{"compound": "Al₃GaN₄", "space_group": "Pm", "method": "GW (G0W0@HSE06)", "calculated band gap [eV]": 5.83, "experiment": "Al0.75Ga0.25N (alloy, wurtzite, P63mc): band gap 5.25 eV (film, 300 K, deep-UV photoluminescence)"}
{"compound": "WCs₂Se₄", "space_group": "Pnma", "method": "hybrid DFT (HSE06)", "calculated band gap [eV]": 2.26}